DFT results

[DFT (PBEsol)] tetragonal MgAgSr₂ (P4/mmm, tetragonal): lowest optical-branch frequency at the BZ center (negative for an imaginary mode) = 71.76 1/cm
[vdW-DF3-opt1] ReSTe (F-43m): ΔEf = -0.45 eV per atom
[mBEEF] hexagonal Ba₃Si₅ (P6̄2m, hexagonal): electronic density of states near the Fermi level (within about 0.2 eV) = 0.289 states/eV per atom
[rVV10] rhombohedral Ge₂Te₃ (R3̄m, rhombohedral) (remark: without LO-TO splitting): highest-frequency Γ mode without LO–TO splitting = 164 1/cm
[hybrid DFT (HSE06)] tetragonal In₂TaTi₃ (P4/mmm, tetragonal), pressurized to 2.5 GPa: atomic volume = 18.1 Å3/atom
[LAK] orthorhombic Sn₂Pd₂CuAg₃ (Amm2, orthorhombic): calculated band-gap energy = 0.00 eV
[DFT (PBEsol)] LiPdGa2 (Fm-3m): calculated band-gap energy = 0.00 eV
[RPA@r2SCAN] rhombohedral PdV₂N (R3̄m, rhombohedral): ΔEf = -0.72 eV per atom
[hybrid DFT (HSE06)] B1 indium phosphide, +1% isotropic strain within the (110) plane (remark: without LO-TO splitting): highest-frequency Γ mode without LO–TO splitting = 155 1/cm [lab value: unstrained InP (zinc blende, F-43m): highest zone-centre phonon = 302 cm⁻¹ (confocal micro-Raman)]
[PET-MAD-S 1.6 (machine-learned potential)] orthorhombic Al₃As₂Sb (Pmn2₁, orthorhombic): lowest optical-branch frequency at the BZ center (negative for an imaginary mode) = 56.37 1/cm, lattice thermal conductivity at 300 K, averaged over x, y and z = 30.34 W m-1 K-1, average κL at 300 K (isotopically pure) = 30.71 W m-1 K-1
[MACE-MPA-0 (machine-learned potential)] tetragonal ZnAg₂GeTe₄ (I4̄2m, tetragonal): ΔEf = -0.19 eV per atom
[DFT (PBEsol)] rhombohedral AlGaIn₂P₄ (R3m, rhombohedral): lowest optical-branch frequency at the BZ center (negative for an imaginary mode) = 46.09 1/cm
[DFT (PBEsol)] TaCo3Zn2 (P4/mmm): crystallographic density Dx = 11.08 g/cm3, average nearest-neighbour interatomic distance = 2.504 Å, a-axis length = 2.987 Å, c-axis length = 8.207 Å, mean bond length between the Ta site and its 8 nearest neighbours = 2.531 Å
[DFT (PBEsol)] tetragonal TiZrSr₂N₄ (P4mm, tetragonal) (remark: doubtful: two programs disagree under PBEsol): direction-averaged optical dielectric constant = 7.948, direction-averaged n(0) = 2.819
[DFT-LDA] CaO3 (Aea2): atomic volume = 11.3 Å3/atom
[DFT (PBEsol)] rutile molybdenum dioxide (P4₂/mnm, tetragonal), +2.4% [110]/[001] shear strain: net magnetic moment μ = 0.62 μ_B/atom
[DFT (PBEsol)] Li6YLuAs4 (C2/m), +3% biaxial strain in the (100) plane: strain energy = 13.07 meV/atom, mean biaxial stress (tension positive) = 3.965 GPa
[DFT (PBEsol)] Ga2Al2P3Sb (C2), at 6 GPa (remark: without LO-TO splitting): highest-frequency Γ mode without LO–TO splitting = 475 1/cm
[DFT (r2SCAN)] trigonal Au₂Pd₂Mo (P3̄m1, trigonal): lowest optical-branch frequency at the BZ center (negative for an imaginary mode) = 27.92 1/cm
[DFT (PBEsol)] In3GaAlAs5 (R3m): modulus of rigidity (Hill average) = 30.21 GPa, Young's modulus (Voigt–Reuss–Hill average) = 77.62 GPa, elastic tensor component C11 = 104.8 GPa, elastic tensor component C12 = 40.36 GPa, elastic tensor component C13 = 33.70 GPa, elastic tensor component C33 = 116.0 GPa
[OFR2] orthorhombic InAu₂Ba₂ (Immm, orthorhombic): atomic volume = 29.6 Å3/atom
[DFT (r2SCAN)] trigonal RhLiAg₂H₆ (P3̄m1, trigonal): hole eff. mass (directional harmonic avg.) = 0.511 m_0, maximum zone-centre vibrational frequency of the computational cell = 1818 1/cm
[WC] rhombohedral Zn₄PdY (R3m, rhombohedral): electronic density of states near the Fermi level (within about 0.2 eV) = 0.527 states/eV per atom
[PET-OMat-S (machine-learned potential)] tetragonal Sn₂CaSb (P4/mmm, tetragonal), -1.5% isotropic strain within the (001) plane: lowest optical-branch frequency at the BZ center (negative for an imaginary mode) = 42.25 1/cm